Calculated properties

Formula & Space group & System & Theory & Calculated band gap [eV] & observed \\
\hline
AgAcPH & P4/nmm & - & r²SCAN-L & 0.32 & - \\
hexagonal LaPtSn & #187 & (11-20) plane strained biaxially by -3.6%, remaining dimensions unchanged & HSE06 hybrid DFT & 0.00 & - \\
orthorhombic BBi2GaIn2Sb2 & #25 & - & HSE06 hybrid DFT & 0.00 & - \\
CaLaAgSe3 & P21/m & - & HISS+SOC & 2.04 & - \\
orthorhombic Ge3O8Ti & #47 & at the lattice parameters of Ge3SiO8 & WC & 1.33 & - \\
Pt2CuAl3 & P-3m1 & - & HSE06 hybrid DFT & 0.00 & - \\
tetragonal LuNi2B2C (lutetium nickel borocarbide) & #139 & uniaxial strain ε = +1% along [001] & SCAN+rVV10 & 0.00 & unstrained LuNi2B2C (I4/mmm): band gap 0 eV (a metal, no gap) \\
Ta4WMoRu2 & Amm2 & - & HSE12s+SOC & 0.00 & - \\
tetragonal ordered Ge0.125Si0.875 & #121 & (001) plane strained biaxially by +2% & HSE06 hybrid DFT & 0.81 & - \\
cubic CuF6PdRb2 & #225 & - & r²SCAN+rVV10 & 0.00 & - \\
orthorhombic ordered Ba0.5Ca0.5IrGe3 & #38 & pressure: 9 GPa & SG4 & 0.00 & - \\
rhombohedral Ag2As3CuSr3 & #155 & pressure: 2 GPa & r²SCAN+D4 & 0.00 & - \\
NaPd2H & Fd-3m & - & mBEEF & 0.00 & - \\
orthorhombic MoNiRuW & #47 & - & HSE06 hybrid DFT & 0.00 & - \\
orthorhombic Au3Ca2Ga & #25 & at the lattice parameters of Ba2Au3Ga & GGA-PBEsol & 0.00 & - \\
SrLuCo4Ge4 & Cmmm & - & HSE06 hybrid DFT & 0.00 & - \\